r2SCAN gives Na2TaNbO6 (R3) (+1% biaxial strain in the (0001) plane) (remark: doubtful) a hole mass (harmonic mean over directions) of 3.982 m_e. PET-OMAD-S (machine-learned potential) gives W3Mo2 (Fmmm) (-1.2% biaxial strain in the (100) plane) an energy relative to the unstrained cell of 6.236 meV/atom and a mean in-plane stress, positive in tension of -5.471 GPa. r2SCAN+D3(BJ) gives GaTaS2Se2 (Pm, #6) a mean distance from the Ga site to its 5 nearest neighbours of 2.469 Å. PBE predicts that CeRu2Si2 (I4/mmm, #139) (remark: doubtful) has a density of states within about 0.2 eV of the Fermi level of 1.055 states/eV per atom. TPSS predicts that Mo3ReTe8 (Pmm2, #25) has a density of states within about 0.4 eV of the Fermi level of 0.235 states/eV per atom. PET-OMat-S (machine-learned potential) predicts that NbSiC2 (R3m, #160) has an elastic constant C44 of 48.33 GPa, a Poisson's ratio (Hill average) of 0.312, a longitudinal speed of sound in a polycrystal of 7.744 km/s, a transverse speed of sound in a polycrystal of 4.051 km/s and an elastic Debye temperature of 581.7 K. r2SCAN predicts that Sr4Mn6SO16 (Fmm2, #42) has a largest spin moment on one atom of 3.530 μB. Stillinger-Weber (force field) predicts that CdHgSe2 (P3m1) (-4.5% biaxial strain in the (11-20) plane) has a volume of 27 Å³/atom. PBEsol predicts that AuAl2 (purple gold) (P-3m1, #164) has an energy of formation of -0.2 eV/atom. When AuAl2 (α) is measured, the formation enthalpy is -126.4 kJ/mol. HSE06@PBE predicts that Ba2SnZrO6 (P4/mmm) has a theoretical band gap of 4.0 eV. In the lab, BaZr0.5Sn0.5O3 (alloy, Pm-3m) shows a band gap of 4.2 eV (UV-vis diffuse reflectance at room temperature). r2SCAN gives Hg2SnSe2Te (Imm2, #44) a density of states within about 0.2 eV of the Fermi level of 0.279 states/eV per atom. r2SCAN predicts that TaSi (P6_3/mmc, #194) (under 3 GPa) has a lowest optical phonon at the zone centre (negative if imaginary) of 72.18 cm⁻¹.